DFT results

Compound & Space group & System & Theory & Remark & Result & measured \\
\hline
Ba₂VO₃F₃ & #8 & - & HSE06 & - & computed least direct gap 4.76 eV & - \\
Rb₃YCl₆ & #225 & - & r2SCAN+rVV10 & - & formation energy -2.43 eV per atom & - \\
MnPtO4 & I41md & - & PBEsol & - & density 8.76 g/cm³; states at Fermi level 0.41 per eV per atom & - \\
CoFeO(PO₄) & #74 & - & r2SCAN & - & density 4.26 g/cm³; energy above competing phases 36 meV/atom; cohesive energy 5.26 eV/atom; states at Fermi level 0.31 per eV per atom & - \\
Ni2Mn3V3O12 & R3 & - & r2SCAN+rVV10 & - & largest atomic moment 3.58 μB; magnetisation 0.72 T; size of the spin polarisation at Fermi level 100 %; lead of parallel spins over the best other order -44 meV per magnetic atom & - \\
NH₄HPBr₃ & #2 & - & r2SCAN+D4 & - & formation energy -0.45 eV per atom & - \\
kesterite copper zinc tin selenide & - & - & r2SCAN & - & magnetic moment 0.00 μB per atom & - \\
Nb₂SiB₂ & #194 & no spin & r2SCAN & - & formation energy -0.69 eV per atom & - \\
CrB-type vanadium monoboride & - & - & PBE & - & shear modulus 234 GPa; Young's modulus 545 GPa & - \\
Tl2Hg2Se3S & P1 & - & DD-RSH-CAM with spin-orbit coupling & - & computed excess of the least direct gap over the band gap by DD-RSH-CAM 0.61 eV & - \\
Hg₃InBr₃Cl₃ & #148 & - & r2SCAN+rVV10 & - & density 5.86 g/cm³; energy above competing phases 92 meV/atom; cohesive energy 2.11 eV/atom & - \\
TiCl3 & P-1 & - & r2SCAN+U+rVV10 & - & spin polarisation of a current along its best direction 0.0 %; largest altermagnetic splitting 0.00 eV; mean altermagnetic splitting 0.000 eV & - \\
ordered AlSb₀.₇₅As₀.₂₅ & #121 & - & r2SCAN+rVV10 & - & magnetic moment 0.00 μB per atom & - \\
PmYO₃ & #8 & - & r2SCAN & 4f levels left out & computed least direct gap 4.45 eV & - \\
MgCrP₂O₇ & #3 & - & r2SCAN+U & - & density 2.82 g/cm³; energy above competing phases 131 meV/atom & - \\
Mg3O(CN2)2 & R3m & - & r2SCAN & - & volume 11.2 Å³ per atom & - \\
NaMgCd₃P₃ & #11 & - & PBEsol & - & volume 21.9 Å³ per atom & - \\
Mg₂SbN₃ & #39 & - & HSE06 & - & computed least direct gap 2.74 eV & - \\
LaRhTl₅ & #123 & - & r2SCAN & - & volume 26.0 Å³ per atom & - \\
GeSi₂O₆ & #24 & - & PBE & - & computed band gap 4.45 eV & - \\
Dy3AlC & Pm-3m & - & r2SCAN+rVV10 & 4f moments left out & magnetic moment 0.00 μB per atom & - \\
ordered Sc₀.₅In₀.₅N & #31 & - & r2SCAN & - & volume 14.9 Å³ per atom & - \\
LaRh₃ZnSi & #187 & - & r2SCAN & - & density 8.86 g/cm³; cohesive energy 5.26 eV/atom; states at Fermi level 0.533 per eV per atom & - \\
Zr2CSe MAX phase & P63/mmc & - & r2SCAN+rVV10 & - & volume 16.4 Å³ per atom & - \\
Hf₅CuGe₃ & #193 & - & r2SCAN & - & computed band gap 0.00 eV & - \\
BaPtF6 & R-3 & - & DD-r2SCANH with spin-orbit coupling & - & excess of the least direct gap over the band gap by DD-r2SCANH 0.11 eV & - \\
LaBe₂H₇ & #4 & - & HSE06 & - & computed least direct gap 4.76 eV & - \\
Ag5Gd2In3O10 & R-3m & - & r2SCAN & - & volume 15.8 Å³ per atom & - \\
diantimony pentoxide & #216 & - & r2SCAN & - & volume 16.4 Å³ per atom & Sb2O5 (C2/c): volume 11.37 Å³/atom (diffraction) \\
Na₂LiYBi₂ & #115 & - & HSE06 & - & computed band gap 1.70 eV & - \\
Li2ZnGe & P63/mmc & - & PBE & - & magnetic moment 0.00 μB per atom & - \\
RbSbSiS₄ & #4 & - & PBE & - & magnetic moment 0.00 μB per atom & - \\